Simulation summary

formula	space group	system	method	remark	result	measured
greenockite (cadmium monosulfide)	-	using the r2SCAN-rVV10 relaxed structure	G0W0 and the Wannier-Mott model, for the lowest exciton, which may be dark or indirect	with the binding by the Wannier–Mott model	calculated optical gap 2.43 eV	band gap 2.5 eV (298 K)
Li2SO4·H2O	P21	-	r²SCAN+D4	-	V/N 10.0 Å^3/atom	volume 10.33 Å³/atom (diffraction)